GLLB-SC predicts that the (010) surface of GeSi2N4 in P21/m (5.9 Å film) has a computed minimum direct band gap of 3.515 eV.
HSE06@PBE gives a sheet of Mo4Se5S3 in Cm (2 layers) a computed minimum direct band gap of 1.882 eV.
HSE06+D3(BJ) gives a sheet of CdCl2 in R-3m (3 layers) a computed minimum direct band gap of 5.107 eV. Experiment gives bulk CdCl2 (R-3m) a band gap of 6.4 eV (single crystal, near-normal-incidence reflectance).
HSE06 hybrid DFT gives ordered Sn₀.₅Ge₀.₅S₀.₅Se₁.₅ in Pm a computed minimum direct band gap of 0.978 eV.
r2SCAN meta-GGA predicts that the (110) surface of zincblende MgSe (10.5 Å thin film) has a computed minimum direct band gap of 3.420 eV. In experiments on bulk MgSe (zincblende, F-43m), the band gap is 4.0 eV.
SCAN gives a sheet of GeSSe in P3m1 (2 layers) (remark: doubtful: the gap is so narrow that the bands may be crossed or inverted) a computed minimum direct band gap of 0.698 eV.
PBE+D3(BJ) gives the (100) surface of theta-Al₂O₃ in C2/m (17.2 Å thin film) a computed minimum direct band gap of 4.690 eV. Experiment gives bulk Al2O3 (α, R-3c) a band gap of 8.8 eV (300 K).
r2SCAN meta-GGA gives the (11-20) surface of BaAgBi intermetallic in P6₃/mmc (7.4 Å thin film) (remark: doubtful: the gap is so narrow that the bands may be crossed or inverted) a computed minimum direct band gap of 0.034 eV.
HSE06@PBE gives the (11-20) surface of 2H-GaAs (4.0 Å thin film) a computed minimum direct band gap of 2.411 eV. In the lab, bulk GaAs (zincblende, F-43m) shows a band gap of 1.43 eV.
DFT-LDA gives a two-dimensional structure of MoSSe in Cm (2 layers thick) a computed minimum direct band gap of 1.382 eV.
r²SCAN+D3(BJ) predicts that a two-dimensional structure of ordered In₀.₅Ga₀.₅Se in P-3m1 (3 layers thick) has a computed minimum direct band gap of 1.310 eV.
HSE06@PBE predicts that the (100) surface of ordered Ge₀.₅Si₀.₅O₂ in Cmmm (6.1 Å thin film) has a computed minimum direct band gap of 4.931 eV.